First-principles data

Formula & Space group & System & Theory & Remark & Result & measured \\
\hline
(001)-oriented MnP-type FeAs surface & No. 62 & 11.8 Å thick film & BEEF-vdW & not the ground state; doubtful: it includes the strain energy of another functional's geometry & surface formation energy 1.48 J/m^2 & - \\
cubic TiIrCo₄ & No. 216 & - & DFT-r2SCAN & doubtful & density of states within about 0.4 eV of the Fermi energy 0.993 states/eV per atom; spin polarization near the Fermi level -50.00 %; largest atomic spin magnetic moment 1.824 μB & - \\
monoclinic HfZr₂TiS₈ & No. 3 & ultrathin sheet, 1-layer-thick film & rev-vdW-DF2 & - & cleaving energy 0.34 J/m^2 & - \\
orthorhombic W₃MoSi₈ & No. 65 & Al incorporated on the Si sublattice (next to 1 Mo, 5 Si and 4 W), on 1 of 16 sublattice sites & DFT-PBEsol & - & density of states within about 0.4 eV of the Fermi energy 0.196 states/eV per atom & - \\
tetragonal La₂GeMoO₈ & No. 82 & neutral missing La atom (site 2 of 2), 24-atom supercell, referenced to the pure elements & WC & doubtful: it includes the strain energy of another functional's geometry & defect formation energy 13.67 eV & - \\
rhombohedral FeNiTi₂O₆ & No. 146 & - & AM05+U & - & magnetic moment per atom 0.60 μ_B/atom & - \\
trigonal Sn₅S₈Se₂ & No. 164 & Br incorporated on the S sublattice (site 3 of 4), on 1 of 24 sublattice sites & HSE06+D3(BJ) & doubtful & computed maximum gap around the Fermi energy 1.246 eV; total spin moment ms of the cell 0.500 μB; largest atomic spin magnetic moment 0.057 μB & undoped SnS1.6Se0.4 (alloy, P-3m1): band gap 1.9 eV (300 K, piezoreflectance) \\
rhombohedral RbIrTe₂ & No. 166 & Ru incorporated on the Ir sublattice, on 1 of 7 sublattice sites & DFT-PBEsol & - & computed maximum gap around the Fermi energy 0.686 eV; computed HOMO-LUMO gap 0.000 eV & - \\